Calculated properties

Pt5Fe3 (space group C2/c)
functional: DFT (r2SCAN)
cell volume per atom: 14.4 Å^3/atom

CeCsS2Cl (space group P21/m)
functional: r²SCAN+rVV10
cell volume per atom: 32.9 Å^3/atom

AsI3 (space group R-3)
functional: r²SCAN+rVV10
cell volume per atom: 37.7 Å^3/atom
lab value: volume = 40.19 Å³/atom (diffraction)

C6H8BrNO (space group P21/c)
functional: r²SCAN+rVV10
cell volume per atom: 10.5 Å^3/atom
lab value: volume = 10.88 Å³/atom (295 K, diffraction)

CrP2O7 (space group C2/c)
functional: r²SCAN+U
cell volume per atom: 11.4 Å^3/atom

RbCsGeSe2S (space group C2/m)
functional: r²SCAN+rVV10
cell volume per atom: 33.7 Å^3/atom

AlCoLa4 (space group P21/m)
functional: DFT (r2SCAN)
cell volume per atom: 28.8 Å^3/atom

VK2Te3 (space group P-1)
functional: r²SCAN+rVV10
cell volume per atom: 36.6 Å^3/atom

MnMgCl6 (space group C2)
functional: r²SCAN+U+rVV10
cell volume per atom: 23.0 Å^3/atom

Zn2Mg2Ba (space group I4/mmm)
functional: DFT (r2SCAN)
cell volume per atom: 26.0 Å^3/atom

Bi8Pt3Co (space group P2/m)
functional: r²SCAN+rVV10
cell volume per atom: 25.4 Å^3/atom

NpTlBr6 (space group R-3)
functional: r²SCAN+rVV10
cell volume per atom: 35.6 Å^3/atom